Nb4N3 [Cmmm] by PET-MAD-S 1.6 (machine-learned potential) => volume per atom 12.0 Å³ per atom
Al3AuO6 [P-1], at 2 GPa by DFT (r2SCAN) => volume per atom 9.9 Å³ per atom
Ag$_2$Al$_5$Ti [I4/mmm] by HSE12 => volume per atom 16.1 Å³ per atom
langasite-type Al$_3$Ca$_3$O$_{14}$Si$_2$Ta by r2SCAN-L => volume per atom 11.9 Å³ per atom
TlI-type SSn, +3% (001) biaxial strain by SCAN+rVV10 => volume per atom 24.9 Å³ per atom [measured: unstrained SSn (Pnma): volume 24.31 Å³/atom (diffraction)]
Ag$_5$S$_4$Sb [C2/m] by DFT (r2SCAN) => volume per atom 20.1 Å³ per atom [measured: Ag5S4Sb (Cmc21): volume 20.87 Å³/atom (diffraction)]
MgPb$_3$S$_4$ [P4/mmm], +3% (001) biaxial strain by MACE-MPA-0 (machine-learned potential) => volume per atom 26.6 Å³ per atom
HfSe$_6$TiZr [Cm], uniaxial strain ∥ [100]: -1% by rev-vdW-DF2 => volume per atom 23.7 Å³ per atom
R-phase NiTi [P-3], +2% (0001) biaxial strain by hybrid DFT (HSE06) => volume per atom 13.5 Å³ per atom [measured: unstrained NiTi (P-3): volume 13.66 Å³/atom (diffraction)]
TiPd3 [Pmmn] by MACE-MPA-0 (machine-learned potential) => volume per atom 15.3 Å³ per atom [measured: TiPd3 (Pm-3m): volume 13.94 Å³/atom (diffraction)]
MoIr7 [P-6m2] by HSE12s => volume per atom 14.0 Å³ per atom
ordered Sr$_{1.5}$Ca$_{1.5}$Zn [Pmmm] by DFT (r2SCAN) => volume per atom 37.6 Å³ per atom
B$_2$Ru$_3$Y [P6/mmm] by MS-B86bl => volume per atom 13.1 Å³ per atom [measured: volume 13.13 Å³/atom (diffraction)]
HfTiTa2Si8 [P2] by rev-vdW-DF2 => volume per atom 14.9 Å³ per atom
NiV [P4/mmm], uniaxial strain ∥ [001]: -0.5% by TM => volume per atom 11.6 Å³ per atom
AlMnPd$_2$ [I4/mmm] by DFT (PBEsol) => volume per atom 14.0 Å³ per atom